Calculated properties

Within PW91, BaCu2O2 (I41/amd) ((100) in-plane biaxial strain of -4.5%, no out-of-plane cell relaxation) is found to have a conduction-band effective mass of 0.32 m₀.
Within DFT-PBEsol, Sc2InGaS6 (R3) (remark: doubtful) is found to have a conduction-band effective mass of 1.06 m₀.
MgGd2Ge2 (P4/mbm) was studied in DFT-PBE, where its average volume per atom equals 23.2 Å3/atom. Experiment gives it a volume of 22.77 Å³/atom (diffraction).
cubic perovskite PbSnO3 (Pm-3m) was studied in DFT-PBE, where its average volume per atom equals 14.0 Å3/atom. Measurements on PbSnO3 (Fd-3m) find a volume of 15.39 Å³/atom (diffraction).